1. In<sub>5</sub>PAsSb<sub>3</sub> in Imm2, at 1 GPa: rev-vdW-DF2 volume per atom 31.6 Å^3/atom
2. MoMn<sub>3</sub>Ge<sub>2</sub>C<sub>2</sub> in P3m1: DFT-PBEsol transverse acoustic velocity v<sub>T</sub> in polycrystalline form 3.385 km s⁻¹, Debye temperature (elastic) 502.8 K
3. ZrIr<sub>2</sub>Li in P4/mmm: DFT (LDA) volume per atom 14.5 Å^3/atom
4. Ti<sub>4</sub>Ni<sub>4</sub>In<sub>2</sub>BiSb in I-4, -1.5% biaxial strain in the (001) plane: hybrid DFT (HSE06) (remark: without LO-TO splitting) ω<sub>max</sub>(Γ) 280 cm⁻¹
5. LaIrGeN in P4/nmm: hybrid DFT (HSE06) calculated energy band gap 0.00 eV
6. ordered Sn<sub>0.75</sub>Ge<sub>0.25</sub>O<sub>2</sub> in P-4m2, -2% biaxial strain in the (110) plane: r2SCAN+D3(BJ)-ATM volume per atom 12.5 Å^3/atom
7. RbAlSi in P-6m2: rSCAN volume per atom 30.3 Å^3/atom
8. V<sub>6</sub>Mn<sub>4</sub>CoPd in I4/mmm: DFT (r2SCAN) (remark: doubtful) Poisson's ratio (Voigt–Reuss–Hill average) 0.211, longitudinal acoustic velocity (polycrystalline average) 5.262 km s⁻¹, transverse acoustic velocity v<sub>T</sub> in polycrystalline form 3.185 km s⁻¹, Debye temperature (elastic) 439.9 K
9. PdPtF6 in R-3: SG4 formation enthalpy -1.13 eV/atom
10. YScIn2N4 in Pmm2: DFT-PBEsol modulus of rigidity (Hill average) 99.40 GPa, Young's modulus (Voigt–Reuss–Hill average) 251.8 GPa, Poisson's ratio (Voigt–Reuss–Hill average) 0.267, longitudinal acoustic velocity (polycrystalline average) 6.741 km s⁻¹, transverse acoustic velocity v<sub>T</sub> in polycrystalline form 3.803 km s⁻¹
11. ordered Mg<sub>0.2</sub>Zn<sub>0.8</sub>Se in R-3m: SevenNet-0 (machine-learned potential) formation enthalpy -0.57 eV/atom
12. In<sub>2</sub>Al<sub>2</sub>AsSb<sub>3</sub> in P-4m2: r2SCAN+SOC formation enthalpy -0.28 eV/atom
13. HfSe2 in P21/c: r2SCAN+D3(BJ)-ATM (remark: doubtful) mean clamped-ion dielectric constant 11.69, polarization-averaged long-wavelength refractive index 3.419 [expt.: HfSe2 (CdI2 type, P-3m1): electronic permittivity = 8.05 (in the basal plane, 298 K, infrared reflectance); HfSe2 (P-3m1): refractive index = 2.84 (at 589 nm, only one index listed)]
14. CsScS2 in R-3m: DFT (r2SCAN) direction-averaged hole mass m<sub>h</sub> (harmonic mean) 0.540 m_0
15. zinc-blende boron arsenide, -1% biaxial strain in the (110) plane: GFN1-xTB (tight binding) (remark: without LO-TO splitting) ω<sub>max</sub>(Γ) 725 cm⁻¹ [expt.: unstrained BAs (zinc blende, F-43m): highest zone-centre phonon = 697.7 cm⁻¹ (single crystal, Raman spectroscopy)]
16. Sr<sub>3</sub>GeO in Pm-3m, on the lattice of Ca3GeO: SOGGA electronic DOS in a window of about ±0.2 eV centered on the Fermi energy 0.042 states/eV per atom
17. HgCuSe<sub>2</sub> in P3m1: DFT (r2SCAN) (remark: without LO-TO splitting) ω<sub>max</sub>(Γ) 202 cm⁻¹
18. Nb<sub>2</sub>B<sub>3</sub> in Imm2, on the lattice of W2B3: PBEsol+DMFT largest local d moment surviving at long times in the paramagnet 0.104 μ_B, max. d-shell μ<sub>inst</sub> 1.683 μ_B, mass enhancement m*/m 1.060
19. GeSi3 in P-4m2, +4.5% shear strain between [100] and [001]: hybrid DFT (HSE06) calculated E<sub>g</sub> (direct) 1.056 eV
20. monoclinic AlInGa2N3As in Cm, monoclinic: HISS calculated energy band gap 1.52 eV
21. delafossite copper aluminum oxide in R-3m, +3% biaxial strain in the (10-10) plane, other dimensions held: DFT-PBEsol (remark: without LO-TO splitting) ω<sub>max</sub>(Γ) 681 cm⁻¹ [expt.: unstrained CuAlO2 (delafossite, R-3m): highest zone-centre phonon = 767 cm⁻¹ (powder, Raman spectroscopy)]
22. gamma′-Ni3Al in Pm-3m, +1.6% biaxial strain in the (001) plane, other dimensions held: MS0 electronic DOS in a window of about ±0.2 eV centered on the Fermi energy 0.379 states/eV per atom, ⟨v<sub>F</sub>⟩ 3.518 10⁵ m/s, spin polarization around the Fermi energy -46.78 %, largest single-site spin moment (m<sub>max</sub>) 0.406 μ_B, elastic strain energy 7.938 meV per atom, average in-plane stress (tensile positive) 6.845 GPa [expt.: unstrained Ni3Al (cubic Cu3Au type (L1_2), Pm-3m): ordered moment = 0.075 μB (for Ni, magnetisation)]
23. Li<sub>3</sub>GaI<sub>4</sub> in I4/mmm: DFT-PBEsol formation enthalpy -1.12 eV/atom
24. indium vanadate (InVO<sub>4</sub>) in I4<sub>1</sub>/amd: r2SCAN+D3(BJ)-ATM static dielectric constant 19.6